- Na3PtAg2Sn3 [Cmc21], (100) surface: r2SCAN meta-GGA surface energy σ 0.6 J m-2
- Zn$_{8}$Be$_{8}$Ge$_{15}$RuN$_{32}$ (101) [#81]: r2SCAN meta-GGA surface energy σ 2.0 J m-2
- CoMnAl$_{2}$O$_{6}$ [#146]: r2SCAN+U shear modulus G 126 GPa, Young's modulus (Y) 321 GPa
- BaBeTe$_{2}$ [#122]: r2SCAN+rVV10 cell volume per atom 31 A^3/atom
- RbY$_{21}$Ni$_{14}$Si$_{14}$Cl$_{14}$ [#147]: r2SCAN+rVV10 (remark: the magnetic order is undecided) net magnetic moment μ 0.0 μB/atom
- Mn$_{2}$As [#215], elements: metals: r2SCAN meta-GGA (remark: another defect is cheaper) energy cost of the most favourable interchange of two atoms of different species 3.07 eV
- LiTiV$_{2}$N$_{4}$ (010) [#65]: DFT (PBEsol) surface energy σ 1.2 J m-2
- PbIF [P4/nmm], (100) surface, atoms: as cut, against: water: r2SCAN+rVV10 semilocal ionization energy 5.64 eV, semilocal EA 3.50 eV
- antiperovskite La$_{3}$AlN [#221]: DFT (PBEsol) shear modulus G 45 GPa, Young's modulus (Y) 112 GPa
- zinc-blende GaAs [F-43m]: r2SCAN meta-GGA cell volume per atom 23 A^3/atom [lab value: volume 22.59 Å³/atom (diffraction)]
- Rb$_{2}$SnS$_{3}$ [#36]: r2SCAN+rVV10 heat of formation -1.1 eV/atom
- LiNi$_{8}$Ga$_{3}$O$_{16}$ [#5]: r2SCAN meta-GGA bulk modulus K 182 GPa